Ga-Zn-O in the amorphous phase (Ga:Zn at. ratio 1:1), O atom (bonded to 2 Ga and 1 Zn; 3.58 Å from the defect) at interstitial H (charge -1; as a hydroxyl; nearest metals Zn at 2.3 Å, Ga at 2.3 Å, Ga at 2.5 Å, Ga at 3.2 Å and Zn at 3.3 Å); LAK on r²SCAN geometries (remark: such values missed their lab check; a learned potential made the glass; it may ionize in a larger cell; metals trap two of the electrons, and in HSE06 such forms are almost never as stable as charge +1; includes a lasting rearrangement of the glass); quadrupole coupling C_Q of ¹⁷O 3.26 MHz
tetragonal Pd2Be intermetallic (I4/mmm, #139); r²SCAN; lattice constant a 2.754 Å; lattice constant c 9.793 Å [measured: a = 2.75, c = 9.715 Å (295 K, powder X-ray diffraction)]
gaseous Si(NHtBu)2, name: bis(tert-butylamido)silicon; PBE0-D3(BJ)//ωB97X-D3(BJ) (remark: not checked against measurements); vertical ionization energy 7.84 eV; adiabatic ionization energy 7.19 eV
a 6-atom Ni cluster on α-cristobalite SiO2(101) with 4.9 F per nm², lowest form found, unreacted with the surface; GGA-PBEsol (remark: the same calculation in r2SCAN+rVV10 missed its lab check; rests on an intact structure that is metastable against reacting with the surface); energy per atom relative to the bulk metal 2.35 eV; binding energy per atom against free atoms (positive if bound) 3.11 eV; energy to split into adsorbed clusters of 4 and 2 atoms 3.25 eV; energy to split into adsorbed clusters of 3 and 3 atoms 3.19 eV
free pair of neutral calcium and krypton atoms, lowest electronic state found; scalar-relativistic r²SCAN; highest occupied orbital energy (0.25 Å apart) -4.15 eV; highest occupied orbital energy (0.3 Å apart) -3.82 eV; highest occupied orbital energy (0.35 Å apart) -3.61 eV; highest occupied orbital energy (0.4 Å apart) -3.16 eV; highest occupied orbital energy (0.45 Å apart) -5.38 eV; highest occupied orbital energy (0.5 Å apart) -5.11 eV
a free-standing (001) film of 8 cation layers cut from tetragonal (P42/nmc) HfO2, indexed on a 3.6 × 3.6 × 5.2 Å cell, bare; r²SCAN+rVV10 (remark: not checked against measurements); mean cation Bader charge in cation layer 1 (counted from the surface, mean of both faces) 2.59 e; mean cation Bader charge in cation layer 2 (counted from the surface, mean of both faces) 2.65 e; mean cation Bader charge in cation layer 3 (counted from the surface, mean of both faces) 2.66 e; mean cation Bader charge in cation layer 4 (counted from the surface, mean of both faces) 2.67 e
tetragonal pentatungsten trisilicide (W5Si3) (I4/mcm, #140); r²SCAN; lattice constant a 9.618 Å; lattice constant c 4.941 Å [measured: a = 9.61, c = 4.96 Å (Si3W5 type)]
aqueous cleavage of the Si-O bond of Si(CH3)3-OSi(OH)3 (a cluster model of a silylated oxide or low-k film) by NH3, 3 further explicit waters, etchant at 1 mol/L, direct path with no adduct; LC-ωPBE-D3(BJ)/SMD//B3LYP-D4 (remark: this method missed its lab check); Gibbs energy of the reactant complex relative to the separated reactants (25 °C) 27.4 kJ/mol; Gibbs energy of the transition state relative to the separated reactants (Si-N forms and Si-O breaks, 25 °C) 108.6 kJ/mol; Gibbs energy of the product complex relative to the separated reactants (25 °C) 75.7 kJ/mol
tungsten replacing one host atom in the outermost plane of the platinum (111) surface; r²SCAN+rVV10 on rescaled rev-vdW-DF2 geometries (remark: the same calculation in rev-vdW-DF2 missed its lab check on pure metals); substitution energy (W taken from solid W, Pt returned to solid Pt) -0.82 eV
Cu2O(100) with 5.6 bridging OH per nm² (a model of copper's native oxide), reaction O-[C4H12NSi]* + Hf(NMe2)4 → O-Hf(NMe2)3* + [C4H12NSi]NMe2 (Hf(NMe2)4 = tetrakis(dimethylamido)hafnium) at a full inhibitor layer of bis(dimethylamino)dimethylsilane (bound by SiMe2(NMe2)2 + H* → SiC4H12N* + C2H7N; 1.4 per nm²), less one molecule per cell,, 1.43 nm² cell, gas at 10 Pa; transition-state theory on rev-vdW-DF2//r²SCAN+rVV10 (remark: not checked against measurements; with estimated vibrations); log10 of the rate constant of the reaction from the adsorbed state in s⁻¹ (250 °C) -4.6
bare (0001) face of ruthenium, reaction Ru(dmpd)2 → C14H21Ru* + H* (by C-H scission; Ru(dmpd)2 = bis(2,4-dimethylpentadienyl)ruthenium) at a full inhibitor layer of (dimethylamino)trimethylsilane (bound by SiMe3(NMe2) → SiC5H14N* + ½ H2; 1.9 per nm²), 1.57 nm² cell; r²SCAN+rVV10 (remark: not checked against measurements; an unconfirmed saddle; the inhibitors move aside, over an unknown barrier); transition-state energy (relative to the separated reactants) 0.57 eV; activation barrier (from the adsorbed state) 0.90 eV; shift of the transition-state energy by the inhibitor (inhibited less uninhibited surface, each at its best site) 4.22 eV
SiH2(NHtBu)2 adsorbed on bare Si(100), with buckled dimers (p(2×2)), coverage 0.42 per nm², reacted: split into SiC8H21N2 (on Si) and H (on Si), 1 Si-H bond opened; r²SCAN+rVV10 (remark: this method missed its lab check; other products may be lower); reactive adsorption energy from the gas (negative if exothermic) -3.39 eV
amorphous InGaZnO4 (cooled at 3 K/ps), O atom (bonded to 1 In, 1 Ga and 2 Zn; 3.06 Å from the defect) at interstitial H (charge -1; as H on metal; nearest metals Zn at 1.8 Å, In at 2.0 Å, In at 2.4 Å, Ga at 2.7 Å and Ga at 2.7 Å); r²SCAN (remark: such values missed their lab check; a learned potential made the glass; usually not the lowest form at this charge); quadrupole coupling C_Q of ¹⁷O -2.48 MHz; field-gradient asymmetry η 0.75
the aqueous conversion of [Ru(C6H5O2)(H2O)4]²⁺ (octahedral, doublet, ligand bound by 1 phenolic O and 1 phenolic OH, protonated at coordinated phenolic O) to [Ru(C6H6O2)(OH)(H2O)4]²⁺ (octahedral, doublet, ligand bound by 1 phenolic OH, protonated at coordinated phenolic O and phenolic O), balanced by liquid water; ligand, in any protonation state: catecholate; ωB97M-V/SMD//B3LYP-D4 with no outer waters (remark: not checked against measurements); standard Gibbs energy change at 25 °C 38.8 kJ/mol
CH3NH2 adsorbed on Co(0001); rev-vdW-DF2; shortest bond from adsorbate N to surface Co 2.09 Å; C-H bond length within the adsorbate 1.10 Å; C-N bond length within the adsorbate 1.48 Å; N-H bond length within the adsorbate 1.03 Å
adsorbate-free W(110) against non-crystalline Si3N4 with 4.3 NH2 and 4.3 NH per square nanometre, initial uptake of trichloro(cyclopentadienyl)hafnium after the inhibitor acetic acid (100 Pa; a full layer wherever it stays), precursor at 10 Pa; transition-state theory on r²SCAN+rVV10 (no better than guessing on published processes) (remark: this method missed its lab check on sticking probabilities; first steps on ideal surfaces, not a film's selectivity; one patch of a glass that a learned potential made; the limits are for a further step that takes 1 s or no time; the slab has a lower form; this approach missed its lab check on selectivity; uptake on Si3N4 may be too low; uptake on W(110) is rough); lower limit of log10 of the uptake rate on W(110) over that on Si3N4 (150 °C) -19.7; lower limit of log10 of the uptake rate on W(110) over that on Si3N4 (250 °C) -18.0; lower limit of log10 of the uptake rate on W(110) over that on Si3N4 (350 °C) -16.9; upper limit of log10 of the uptake rate on W(110) over that on Si3N4 (150 °C) -12.7; upper limit of log10 of the uptake rate on W(110) over that on Si3N4 (250 °C) -9.9; upper limit of log10 of the uptake rate on W(110) over that on Si3N4 (350 °C) -8.0
gas-phase reaction SiCl3(OAc) → SiCl3 + OAc; ωB97M(2)//PBE0-D3(BJ) (remark: not checked against measurements); bond dissociation enthalpy at 298 K 490.6 kJ/mol
near-interface H_i at the Al0.25Ga0.75N(0001)/Al2O3 interface, 1.4 Å into the amorphous Al2O3 from interface 1, the Ga face, (0001), of Al0.25Ga0.75N against Al2O3, bonded to 1 H at charge +1, bonded to 1 Al + 1 Ga at charge -1; HSE (remark: one site in one model; its depth differs with its charge); net spin moment (charge state -1) 0.00 μB; length of the H atom's shortest bond, to Ga (charge state -1) 1.655 Å; intrinsic atomic orbital (IAO) charge of the H atom (charge state -1) -0.26 e
gas-phase dissociation Mo(PhEt)(CO)⁺ → Mo(PhEt)⁺ + CO, PhEt: ethylbenzene; ωB97M-V//ωB97X-D3(BJ) (remark: not checked against measurements); dissociation energy at 0 K 1.48 eV
the gas-phase ion-pair formation e⁻ + Hf(CF3)(OMe)3 → Hf(OMe)3⁺ + CF3⁻ + e⁻; B2GP-PLYP-D3(BJ)//ωB97X-D3(BJ) (remark: not checked against measurements); thermochemical threshold energy at 0 K 7.76 eV
Ni/Rh(111) surface alloy with 0.25 ML Ni in the top layer; r²SCAN+rVV10 (remark: the added element's arrangement is assumed); work function 5.0 eV
gas-phase reaction Zn(acac)2(NH3) → Zn(acac)2 + NH3, acac: acetylacetonato; CCSD(T)//PBE0-D3(BJ) (remark: not checked against measurements); bond dissociation enthalpy at 298 K 36.4 kJ/mol
beta-trisilicon tetranitride, P-C pair (PSi–CSi), charge -1, C1 symmetry, local vibrational mode: the 2nd highest of 5, mainly a stretch of N-C, in a phonon gap; r²SCAN; share of the mode's kinetic energy (on an N 1.53 Å from the defect's C) 0.28; share of the mode's kinetic energy (on the defect's C) 0.11; share of the mode's kinetic energy (on a nearby N) 0.07; share of the mode's kinetic energy (on an N 1.70 Å from the defect's P) 0.05; share of the mode's kinetic energy (on an N 1.52 Å from the defect's C) 0.03; share of the mode's kinetic energy (on an N 1.51 Å from the defect's C) 0.03
reaction in water in which H2O2, acting with the F⁻ anion, oxidizes the Ge–Si bond of Ge(SiH3)(OH)2-SiH3 (a molecular model of SiGe), 3 further explicit waters, etchant at 1 mol/L, its parts already together, multistep oxidation; ωB97M-V/SMD//B3LYP-D4 (remark: this method missed its lab check; ωB97M-V's barriers for Ge and SiGe are far above those from measured etch rates); gas-phase electronic part of the Gibbs energy barrier at 25 °C 51.5 kJ/mol; continuum solvation part of the Gibbs energy barrier at 25 °C 20.7 kJ/mol; zero-point part of the Gibbs energy barrier at 25 °C -5.9 kJ/mol; thermal enthalpy part of the Gibbs energy barrier at 25 °C -0.8 kJ/mol; entropic (-TΔS) part of the Gibbs energy barrier at 25 °C 3.8 kJ/mol